Simulation summary

Within rMS-RPBEl, Ir2 Ni1 Pt1 (#119) ((001)-plane biaxial strain: +1.5%) is found to have a volume per atom of 13.6 Å3/atom.
β-niobium subnitride (#162) was studied in PBEsol, where its volume per atom equals 13.2 Å3/atom.
Within LDA, Ti3ZnAl3Si2 (P-62m) is found to have a volume per atom of 14.4 Å3/atom.
lanthanum oxyselenide (#164) (at p = 1 GPa) was studied in optB88-vdW, where its volume per atom equals 20.6 Å3/atom. Experiment gives La2O2Se (P-3m1) at ambient pressure a volume of 20.44 Å³/atom (diffraction).
Al1 As2 Ga1 In2 Sb2 (#6) ((001)-plane biaxial strain: -3%) was studied in r2SCAN, where its volume per atom equals 27.6 Å3/atom.
Al1 Sr2 Zn3 (#8) was studied in PBEsol, where its volume per atom equals 23.1 Å3/atom.
Within PBEsol, Cd2 S2 Se1 Zn1 (#44) is found to have a volume per atom of 23.8 Å3/atom.
Within PBEsol, Ga1 In1 P3 Y1 (#186) is found to have a volume per atom of 25.2 Å3/atom.
8H-SiC (P63mc) (-1.5% uniaxial strain along [1-100]) was studied in r2SCAN+D3(BJ)-ATM, where its volume per atom equals 10.1 Å3/atom. As measured, unstrained SiC (8-layer polytype, P63mc) has a volume of 10.34 Å³/atom (diffraction).
Within PET-OMAD-S (machine-learned potential), Li2O (Pnma) (+1.2% biaxial strain in the (001) plane) is found to have a volume per atom of 7.7 Å3/atom. In experiments on unstrained Li2O (Fm-3m), the volume is 8.23 Å³/atom (diffraction).
Cu1 In2 Pt1 Ti2 (#187) was studied in LDA, where its volume per atom equals 16.2 Å3/atom.
Within r2SCAN+SOC, ordered Ta1.75Nb0.25Pt (#107) is found to have a volume per atom of 17.1 Å3/atom.